First-principles data

formula & symmetry & functional & remark & volume [Å³ per atom] & experiment \\
\hline
clinopyroxene CaZnGe2O6 & C2/c & HSE06 & - & 12 & volume 12.01 Å³/atom (298 K, diffraction) \\
Sr2AuCu & P21/m & PBEsol & - & 28 & - \\
Al$_2$GaIn$_3$As$_6$ & Cm, monoclinic & PET-OMAD-S (machine-learned potential) & - & 25 & - \\
Bi$_2$Ba$_5$O$_2$ & C2/m, monoclinic & MACE-MPA-0 (machine-learned potential) & - & 36 & - \\
Ag4Au5Cu & P2/m & HISS & - & 17 & - \\
B$_4$P$_3$As & I$\bar{4}$2m, tetragonal & PBEsol & doubtful: it relaxed to a cell whose proportions differ from the given one's by over 8% & 12 & - \\
SnMgO$_2$ & Ama2, orthorhombic & r²SCAN & - & 17 & - \\
TaMo3C4 & Pm-3m & r²SCAN & - & 11 & - \\
SnCaSeS & I$\bar{4}$m2, tetragonal & r²SCAN & - & 25 & - \\
HfSe$_2$ (hafnium diselenide) & R$\bar{3}$m, rhombohedral & LDA & - & 24 & - \\
Ti$_2$ZrHfMg$_4$O$_{12}$ & R3, rhombohedral & PBEsol & - & 11 & - \\
AuCuAg$_7$ & Cm, monoclinic & PBEsol & - & 16 & - \\
Au$_8$AgCuBa$_4$Sb$_6$ & I$\bar{4}$2m, tetragonal & PBEsol & - & 25 & - \\
TiHg & P4/mmm & PBEsol & - & 18 & volume 18.29 Å³/atom (diffraction) \\
TiCoSi & P-62m & SG4 & - & 13 & - \\
GaAlCs$_2$H$_4$ & Pm, monoclinic & r²SCAN & - & 23 & - \\
TiZr$_3$Mg$_4$O$_{12}$ & P$\bar{1}$, triclinic & PBEsol & - & 11 & - \\
CuRbCs$_4$Sb$_2$ & R$\bar{3}$m, rhombohedral & r2SCAN+rVV10 & - & 43 & - \\
Al$_2$In$_3$P$_5$ & C2/m, monoclinic & PBEsol & - & 19 & - \\
VZrHfSe$_6$ & R3, rhombohedral & rev-vdW-DF2 & - & 23 & - \\
Pd10InHgSe2 & I4/mmm & PBEsol & - & 16 & - \\
CuKTe & P$\bar{6}$m2, hexagonal & HSE06 & - & 30 & CuKTe (P63/mmc): volume 28.57 Å³/atom (diffraction) \\
NiPtFeCo & P2/m, monoclinic & r²SCAN & - & 12 & - \\
PdTa$_4$ & Fmmm, orthorhombic & PET-MAD-S 1.6 (machine-learned potential) & - & 17 & - \\